Computed values

According to PET-OMat-S (machine-learned potential), IrCo2Ni (P3m1) (remark: without LO-TO splitting) has a highest optical phonon frequency at Γ of 285 1/cm. According to rev-vdW-DF2, TaWMo2N2 (P2_1/m) has an electronic DOS in a window of about ±0.4 eV centered on the Fermi energy of 0.325 states/eV per atom. According to PBE, Fe5Ni (C2/m) has a theoretical bandgap energy of 0.00 eV. At the GLLB-SC level, Mg3F2Br4 (I4/mmm) (+2.4% biaxial strain in the (001) plane, other dimensions held) shows an electron effective mass m* of 0.44 m_0. At the PBE level, PZT 50/50 (Pb2ZrTiO6) (Pmm2) (-2.25% biaxial strain in the (100) plane, other dimensions held) (remark: doubtful) shows an orientationally averaged effective hole mass (harmonic average) of 0.683 m_0. At the PBEsol level, ordered In0.25Ga0.75N (Cm) (-3% biaxial strain in the (100) plane) shows a longest Ga bond length in the first coordination shell of 2.003 angstrom and a relative change in the (100) interplanar spacing of 1.723 %. At the PBEsol level, Ga4Al4N7P (Cm) (+2.4% biaxial strain in the (010) plane) shows a strain energy of 14.31 meV per atom and a mean biaxial stress (tension positive) of 7.856 GPa. At the PET-MAD-S 1.6 (machine-learned potential) level, Ti2CO2 (I-4m2) (+3% uniaxial strain along [100]) shows a lowest Γ-point phonon frequency excluding acoustic modes (imaginary reported as negative) of 161.4 1/cm. According to LDA, ordered Hf0.5Ti0.5O2 (P-4m2) has a theoretical bandgap energy of 2.37 eV. In experiments on Hf0.5Ti0.5O2 (orthorhombic, Pbcn), the optical gap is 3.42 eV (film, as deposited, indirect allowed transition, XPS Hf:Ti 0.48:0.52, optical absorption). According to GFN1-xTB (tight binding), TiMoS4 (P-6m2) (-3% biaxial strain in the (0001) plane) (remark: doubtful: it relaxed to a cell whose proportions differ from the given one's by over 8%) has an average volume per atom of 16.8 A^3/atom. According to EAM (force field), CoPt2Cu (I-4m2) (remark: without LO-TO splitting) has a highest optical phonon frequency at Γ of 234 1/cm. According to PET-OMAD-S+D3(BJ) (machine-learned potential), theta-aluminum oxide (C2/m) has an average volume per atom of 9.3 A^3/atom. In the lab, Al2O3 (C2/m) shows a volume of 9.37 Å³/atom (diffraction). At the PBE level, La2Pd2Bi (P4/mbm) shows a theoretical bandgap energy of 0.00 eV. At the LDA level, fcc titanium shows an electronic DOS in a window of about ±0.2 eV centered on the Fermi energy of 1.584 states/eV per atom and a ⟨vF⟩ of 3.779 10⁵ m/s. At the r2SCAN level, a sheet of ZrSnSe4 (+1.5% biaxial strain in its plane) shows a mean nearest-neighbor separation of 2.707 angstrom, a vertical height h between the lowest and highest atoms of 3.092 angstrom, a shortest Zr nearest-neighbour distance of 2.704 angstrom and a longest Zr bond length in the first coordination shell of 2.766 angstrom. According to LAK, HfTi2IrSi4 (Pm) (+1.5% biaxial strain in the (001) plane) has an electronic DOS in a window of about ±0.2 eV centered on the Fermi energy of 0.436 states/eV per atom. At the PBE level, Au3In2 (P-3m1) (+2.4% biaxial strain in the (0001) plane) shows a relative change in the (0001) interplanar spacing of -1.563 %. According to r2SCAN, LiZnAuSn (F-43m) (on the lattice of LiScAuSn) has a theoretical bandgap energy of 0.00 eV. At the PBE level, LiGaTi2O6 (P4/mmm) shows an electronic DOS in a window of about ±0.2 eV centered on the Fermi energy of 0.326 states/eV per atom. At the PBE level, L12 CdPt3 shows a D_calc of 17.57 g/cm3, a mean nearest-neighbor separation of 2.857 angstrom, an a-axis length of 4.040 angstrom and a mean Cd-site bond distance (CN = 12) of 2.857 angstrom. In the lab, CdPt3 (Pm-3m) shows a = 3.977 Å (α', ordered Cu3Au type). According to PBE, TaNb2VO10 (Pm) (-2.4% uniaxial strain along [010]) has an average volume per atom of 13.7 A^3/atom. According to PBE, Mn3Ni20P6 (Fm-3m) has an a-axis length of 11.03 angstrom. Measurements on it find a = 11.085 Å (C6Cr23 type). According to r2SCAN, ordered Sn0.125Si0.875 (I-42m) has a polycrystalline shear modulus in the Voigt-Reuss-Hill approximation of 60.77 GPa, an E_VRH of 148.1 GPa, a c11 of 149.7 GPa, a c12 of 56.71 GPa and a c13 of 57.08 GPa. At the PBE+D3(BJ) level, ordered W0.25Mo0.75S2 (Imm2) (+1.6% biaxial strain in the (010) plane, other dimensions held) shows a theoretical bandgap energy of 0.74 eV. At the PBE level, LiBi2NbO6 (Pm) (+2% biaxial strain in the (010) plane) shows an orientationally averaged effective hole mass (harmonic average) of 2.581 m_0. According to r2SCANh, lanthanum niobate (LaNbO4) (I4_1/a) (at 6 GPa) has a theoretical min. direct gap of 5.609 eV. When LaNbO4 (monoclinic fergusonite, C2/c) at ambient pressure is measured, the band gap is 4.35 eV (powder, UV-vis diffuse reflectance). According to PBEsol, Zr4TaC5 (I4/mmm) has an electronic DOS in a window of about ±0.2 eV centered on the Fermi energy of 0.204 states/eV per atom. At the SevenNet-0 (machine-learned potential) level, ordered Mg0.5Zn0.5O (P3m1) (P3m1 order with 17% unlike pairs) shows a formation energy from the elements of -2.07 eV per atom. At the SevenNet-l3i5 (machine-learned potential) level, InGaAl2Se6 (R3) shows a compression modulus of 56 GPa. According to rev-vdW-DF2, a nanosheet of SbNbC2 has a mean 2D Young's modulus of 125.1 N/m. According to PBEsol, Rb3BrI2 (P4/mmm) (on the lattice of Cs3BrI2) has a lowest Γ-point phonon frequency excluding acoustic modes (imaginary reported as negative) of 13.81 1/cm and an orientationally averaged electronic relative permittivity εr,∞ of 3.059. At the mBJ level, magnesium titanate (MgTiO3) (C2/m) shows an orientationally averaged effective hole mass (harmonic average) of 3.166 m_0.